Computed values

* double perovskite barium iron molybdenum oxide [Fm-3m], uniaxial strain ∥ [111]: +1.5%: LDA+U electronic density of states near the Fermi level (within about 0.2 eV) 0.177 states/eV per atom, spin polarisation near the Fermi level -98.65 %, maximum atom-resolved spin moment 3.961 Bohr magnetons [experimental value: unstrained Ba2FeMoO6 (Fm-3m): ordered moment = 4.1 μB (for Fe, 10 K, neutron powder diffraction)]
* Nb2VN3 [P-6m2], under an applied pressure of 8 GPa: PBEsol electronic density of states near the Fermi level (within about 0.2 eV) 0.144 states/eV per atom
* TiPS4, ultrathin sheet: PBEsol electronic density of states near the Fermi level (within about 0.2 eV) 0.361 states/eV per atom, spin polarisation near the Fermi level 1.51 %, maximum atom-resolved spin moment 0.331 Bohr magnetons
* Mn6InSb [P-6m2], FM: LDA electronic density of states near the Fermi level (within about 0.2 eV) 1.271 states/eV per atom, spin polarisation near the Fermi level 33.62 %, maximum atom-resolved spin moment 1.524 Bohr magnetons
* TiWN [Cm]: r2SCAN electronic density of states near the Fermi level (within about 0.2 eV) 0.339 states/eV per atom
* Au3Sb [P-6m2]: optB88-vdW electronic density of states near the Fermi level (within about 0.2 eV) 0.360 states/eV per atom
* Ru2PtNi [P2/m]: optB88-vdW electronic density of states near the Fermi level (within about 0.2 eV) 1.576 states/eV per atom, Fermi velocity averaged over the Fermi surface 3.011 10⁵ m/s
* MnFe [Pm-3m], uniaxial strain ∥ [111]: -1.5%: PBEsol electronic density of states near the Fermi level (within about 0.2 eV) 1.135 states/eV per atom, Fermi velocity averaged over the Fermi surface 3.093 10⁵ m/s, spin polarisation near the Fermi level 51.83 %, maximum atom-resolved spin moment 1.604 Bohr magnetons, strain energy per atom 3.237 meV/atom, uniaxial stress σ (positive in tension) -6.564 GPa
* Ga2AlN2As [P3m1], uniaxial strain ∥ [11-20]: +3.6%: PBE electronic density of states near the Fermi level (within about 0.2 eV) 0.119 states/eV per atom, strain energy per atom 7.039 meV/atom, uniaxial stress σ (positive in tension) 4.670 GPa
* Cd3Ga [R-3m]: LAK electronic density of states near the Fermi level (within about 0.2 eV) 0.363 states/eV per atom, Fermi velocity averaged over the Fermi surface 9.090 10⁵ m/s
* WMo3 [P2/m], +2.4% uniaxial strain along [001]: r2SCAN electronic density of states near the Fermi level (within about 0.2 eV) 0.512 states/eV per atom, Fermi velocity averaged over the Fermi surface 7.597 10⁵ m/s, uniaxial stress σ (positive in tension) 7.880 GPa
* Nb2Ru4CuAl3 [Amm2], under biaxial strain of +1.6% in the (010) plane: rSCAN electronic density of states near the Fermi level (within about 0.2 eV) 0.472 states/eV per atom
* FeCoPtNi [Pmmm], strained +5.4% in shear between [001] and [010]: revPBE electronic density of states near the Fermi level (within about 0.2 eV) 0.756 states/eV per atom, spin polarisation near the Fermi level -57.47 %, maximum atom-resolved spin moment 3.015 Bohr magnetons, strain energy per atom 14.36 meV/atom, σ_shear 6.674 GPa
* ZrVSi2 [Pmmm], using the TiVSi2 cell parameters: PBE electronic density of states near the Fermi level (within about 0.2 eV) 0.656 states/eV per atom, Fermi velocity averaged over the Fermi surface 4.074 10⁵ m/s, polycrystalline shear modulus in the Voigt-Reuss-Hill approximation 80.34 GPa, aggregate Young's modulus Y (VRH) 214.0 GPa, VRH Poisson's ratio 0.332, longitudinal acoustic velocity (polycrystalline average) 7.308 km/s
* RuAl2Co [Fm-3m]: r2SCAN (remark: doubtful) electronic density of states near the Fermi level (within about 0.2 eV) 0.365 states/eV per atom
* HfWO4 [Cmmm], -1% biaxial strain in the (001) plane: r2SCAN+rVV10 electronic density of states near the Fermi level (within about 0.2 eV) 0.746 states/eV per atom
* TiVO4 [Cmmm]: PW91 electronic density of states near the Fermi level (within about 0.2 eV) 0.475 states/eV per atom, spin polarisation near the Fermi level 96.01 %, maximum atom-resolved spin moment 0.912 Bohr magnetons
* Ni2CuAl3 [Pm], +0.75% biaxial strain in the (100) plane: PBEsol electronic density of states near the Fermi level (within about 0.2 eV) 0.409 states/eV per atom, strain energy per atom 0.595 meV/atom, average in-plane stress (tensile positive) 1.143 GPa
* AuInO2 [P3m1]: r2SCAN+rVV10 electronic density of states near the Fermi level (within about 0.2 eV) 0.452 states/eV per atom, Fermi velocity averaged over the Fermi surface 1.134 10⁵ m/s
* Mn2RuPt [P4/mmm], under an applied pressure of 2 GPa: vdW-DF-cx electronic density of states near the Fermi level (within about 0.2 eV) 0.786 states/eV per atom, spin polarisation near the Fermi level 40.22 %, maximum atom-resolved spin moment 3.321 Bohr magnetons
* zinc silicon nitride (ZnSiN2) [P-6m2]: r2SCAN+rVV10 electronic density of states near the Fermi level (within about 0.2 eV) 0.253 states/eV per atom, Fermi velocity averaged over the Fermi surface 5.172 10⁵ m/s
* cubic perovskite BaNbO3, under biaxial strain of -1% in the (001) plane: PBEsol electronic density of states near the Fermi level (within about 0.2 eV) 0.238 states/eV per atom, strain energy per atom 3.545 meV/atom, average in-plane stress (tensile positive) -4.151 GPa
* VNbO4 [Cmmm], uniaxial strain ∥ [100]: -3%: PBEsol electronic density of states near the Fermi level (within about 0.2 eV) 0.682 states/eV per atom, spin polarisation near the Fermi level 86.08 %, maximum atom-resolved spin moment 1.553 Bohr magnetons, strain energy per atom 14.19 meV/atom, uniaxial stress σ (positive in tension) -11.89 GPa
* Rb2WTlF6 [Fm-3m]: LAK electronic density of states near the Fermi level (within about 0.2 eV) 1.608 states/eV per atom